First-principles data

DFT-PBEsol gives Ni<sub>3</sub>Si<sub>2</sub> (space group R-3m, no. 166) a heat of formation of -0.55 eV per atom. In the lab, Ni3Si2 (Cmc21) shows a formation enthalpy of -228 kJ/mol (thermochemical value of Oelsen and Samson-Himmelstjerna).
DFT-PBEsol gives PtCo<sub>2</sub>Al (space group I-4m2, no. 119) a heat of formation of -0.39 eV per atom.
DFT (LDA) predicts that Y2Si2O7 (space group P21/m) (remark: doubtful: it includes the strain energy of another functional's geometry) has a heat of formation of -3.54 eV per atom.
PBEsol+D3(BJ) gives InSnSb (space group F-43m, no. 216) a heat of formation of 0.16 eV per atom.
r²SCAN+D3(BJ) gives Ca2O2BrCl (space group C2/m) a heat of formation of -2.41 eV per atom.
DFT-r2SCAN gives La6As2SbBiP2 (space group C2/m) a heat of formation of -1.64 eV per atom.
DFT-r2SCAN predicts that Rb2CdZrO4 (space group I-4) has a heat of formation of -2.24 eV per atom.
DFT-PBEsol gives ordered Hg<sub>0.4</sub>Zn<sub>0.6</sub>S<sub>0.8</sub>Se<sub>0.2</sub> (space group R3m, no. 160) a heat of formation of -0.52 eV per atom.
DFT-PBEsol predicts that In<sub>3</sub>Ga<sub>2</sub>Al<sub>2</sub>P<sub>7</sub> (space group R3m, no. 160) has a heat of formation of -0.34 eV per atom.
vdW-DF-cx gives Al<sub>3</sub>P<sub>2</sub>Bi (space group P-4m2, no. 115) a heat of formation of -0.30 eV per atom.
SOGGA predicts that Ca<sub>2</sub>IrZn<sub>6</sub> (space group P-3m1, no. 164) has a heat of formation of -0.25 eV per atom.
SCAN+rVV10 predicts that Sc4S3O4 (space group Amm2) has a heat of formation of -3.10 eV per atom.
r²SCAN+rVV10 predicts that AgAlSnS<sub>4</sub> (space group I-4, no. 82) (remark: doubtful: it includes the strain energy of another functional's geometry) has a heat of formation of -0.75 eV per atom.
DFT-PBEsol predicts that MgAg<sub>2</sub>ZrSe<sub>4</sub> (space group I-42m, no. 121) has a heat of formation of -0.70 eV per atom.
DFT-HSE06 gives YAgAs (space group P6<sub>3</sub>/mmc, no. 194) (remark: doubtful: it includes the strain energy of another functional's geometry) a heat of formation of -0.78 eV per atom.
optB88-vdW gives AlSBr (space group Pmn2<sub>1</sub>, no. 31) a heat of formation of -1.43 eV per atom.